First-principles data

Ge₇Sn₅ (#115), germanium-site indium (InGe) (site 4 of 4), 1 in 14
functional: optB88-vdW
D(E) averaged from about 0.4 eV below to about 0.4 eV above EF: 0.185 states/eV per atom

(010) CdPbSnTe₃ surface (#44), 9.4 Å film
functional: DFT (r2SCAN)
surface energy γ: 0.23 J/m²

(101̄1) tungsten diboride surface (#166), 12.3 Å film
functional: HISS+SOC
theoretical band-gap energy: 0.00 eV
experimental value: bulk WB2 (P63/mmc): band gap 0 eV (metallic, no gap)

AsSe₃Ti₃ (#176)
functional: DFT (r2SCAN)
theoretical band-gap energy: 0.00 eV

BaBiY (#139)
functional: DFT (LDA)
remark: doubtful: it includes the strain energy of another functional's geometry
E_form: -0.78 eV/atom

AlGa₃PSb₃, (112̄0) slab, about 8 Å thick (on the ordered crystal's own axes)
functional: HISS
theoretical band-gap energy: 1.63 eV

Al₃AsGa₃P₅ (#3)
functional: hybrid DFT (HSE06)
theoretical largest eigenvalue gap in the neighborhood of the Fermi level: 2.171 eV
theoretical energy gap between occupied and unoccupied states: 2.171 eV

BaF₅ISn₂ (#51), fluorine-site sulfur (SF) (site 3 of 3), 1 in 20
functional: GAM
remark: doubtful: the moment doesn't fit the electron count, so bands are partly filled on this k-mesh
total spin moment ms of the cell: 0.702 μ_B
largest local magnetic moment (spin contribution): 0.131 μ_B

Cu₃MgZn₂, (101̄0) slab, about 11 Å thick
functional: hybrid DFT (HSE06)
theoretical band-gap energy: 0.00 eV

Cr₂CuTi₆V₆ (#69)
functional: DFT (r2SCAN)
remark: doubtful: the cell and its end members may not have kept one structure
Ti₂V₂Cu–Ti₂V₂Cr mixing energy (I4/mmm endmembers as reference): -36.38 meV/atom

rubidium hydrogen sulfide (#160), neutral vacant rubidium site (VRb), 36-atom cell
functional: DFT (r2SCAN)
remark: doubtful
total spin moment ms of the cell: 0.457 μ_B
largest local magnetic moment (spin contribution): 0.045 μ_B

(110) C₃FeLa₃ surface (#63), 13.4 Å film
functional: DFT-PBEsol
theoretical band-gap energy: 0.00 eV

MgO₄Zn₃ (#11), neutral vacant zinc site (VZn) (site 1 of 3), 32-atom cell
functional: DFT-PBEsol
theoretical largest eigenvalue gap in the neighborhood of the Fermi level: 1.762 eV
theoretical energy gap between occupied and unoccupied states: 0.000 eV
experimental value: Mg0.25Zn0.75O (alloy, wurtzite, P63mc): band gap 3.8 eV (film, 300 K, optical absorption)

(101) AlPb₂Zr₅ surface (#140), 7.4 Å film
functional: hybrid DFT (HSE06)
theoretical band-gap energy: 0.00 eV

(110) CsCl-type CaHg surface, 7.9 Å film
functional: rev-vdW-DF2
D(E) averaged from about 0.2 eV below to about 0.2 eV above EF: 0.760 states/eV per atom

BaSrLa2CoTe2O12 (R3)
functional: hybrid DFT (HSE06)
V/N: 13.5 Å³ per atom

Na₄NpO₅ (#87), neutral neptunium-on-sodium antisite defect (NpNa), 30-atom cell, from the pure elements
functional: MACE-MPA-0 (machine-learned potential)
ΔEf: -1.57 eV

IrMg₆Zn (#139), zinc-site tin (SnZn), 1 in 9
functional: DFT (r2SCAN)
cell length a: 4.554 Å
lattice constant c: 14.52 Å
average bond length at the dopant site (8 nearest neighbors): 2.855 Å
lattice volume change on a per-atom basis: 0.459 %

V3Co (Pm-3n), Ca substituting for V, 1 in 24
functional: BEEF-vdW
energy of substitution: 3.89 eV

C₂GaMo₂Ti (#194), neutral gallium-on-carbon antisite defect (GaC), 48-atom cell, from the pure elements
functional: DFT (r2SCAN)
ΔEf: 4.44 eV

AsITe (#11), two-dimensional (2D) nanosheet, 3 layers
functional: HSE06+D3
cleaving energy: 0.19 J/m²

InNiY₂ (#123)
functional: DFT-PBEsol
bulk modulus B0: 73 GPa

AsGa₆In₂P₇ (#160), gallium-site boron (BGa) (site 6 of 6), 1 in 18
functional: hybrid DFT (HSE06)
energy of substitution: 1.72 eV

(001) potassium trichloride surface (#2), 22.8 Å film
functional: DFT (r2SCAN)
electron affinity (EA): 4.58 eV